DFT results

Q: What does HSE06 give for tetragonal Ca5Se4Te [I4/m, no. 87]?
A: The calculated band gap Eg is 2.84 eV.

Q: What does vdW-DF-cx give for Rb2ZnCl4 [I4/mmm] (on the lattice of Rb2CdCl4)?
A: The calculated band gap Eg is 3.40 eV.

Q: What does MGGAC give for tetragonal Mg2CdZnSe4 [P-42m, no. 111]?
A: The calculated band gap Eg is 3.03 eV.

Q: What does PBEsol give for trigonal In3Ga3P4Sb2 [P3m1, no. 156] (applied [11-20]–[1-100] shear of +4.5%)?
A: The calculated band gap Eg is 0.00 eV.

Task: estimate the B3LYP result for KCdCl2Br [P4/mmm].
Answer: calculated band gap Eg 2.83 eV

Q: What does HSE06 give for SrCu2O2 [I41/amd] (+2% uniaxial strain along [001])?
A: The calculated band gap Eg is 3.14 eV.
Measurements on unstrained SrCu2O2 (I41/amd) find a band gap of 3.34 eV (polycrystal, spectroscopic ellipsometry).

Task: estimate the PBEsol result for tetragonal Ge [P43212, no. 96].
Answer: calculated band gap Eg 0.40 eV

Q: What does HSE06 give for tetragonal HgAu5Cu2 [I4/mmm, no. 139]?
A: The calculated band gap Eg is 0.00 eV.